Calculated properties

Within TPSS, cubic Zr4Ir7Ge6 in No. 229 (on the lattice of Zr4Co7Ge6) is found to have a mean density of states in a window of roughly ±0.4 eV centred on EF of 0.249 states/eV per atom.

Within HSE06, EuPo in Fm-3m is found to have a magnetic moment per atom of 3.50 Bohr magnetons per atom.

Within MACE-MPA-0 (machine-learned potential), tetragonal In4PAs2Sb in No. 115 is found to have a G_VRH of 20.47 GPa, a Hill-averaged Young's modulus of 54.25 GPa, a C11 of 84.88 GPa, a C12 of 26.69 GPa, a C13 of 43.97 GPa and a C33 of 65.91 GPa.

Within MS-PBEl, hexagonal Nb2Fe3Co in No. 194 (at 12 GPa) (remark: doubtful) is found to have an average volume per atom of 12.2 A^3/atom.

tetragonal HfFe4Al8 in No. 139 (at 2.5 GPa) was studied in r2SCAN (remark: doubtful), where its mL (most magnetic element) equals 0.048 Bohr magnetons.

α-gallium oxide in No. 167 (+6.75% shear strain between [11-20] and [1-100]) was studied in HSE06+BSE, where its 589 nm reflectivity equals 12.58 % and its index of refraction at 589 nm equals 2.099. In the lab, Ga2O3 (R-3c) shows a refractive index of 2.01 (film, 269 nm, at 633 nm, spectroscopic ellipsometry).

Within WC, Ca4Sn2S3O5 in Pm (+1% biaxial strain in the (001) plane) is found to have a CBM effective mass of 0.31 m_0.

Within PET-OMAD-S (machine-learned potential), trigonal In3N2Sb in No. 157 (+2% uniaxial strain along [0001]) is found to have an average volume per atom of 20.8 A^3/atom.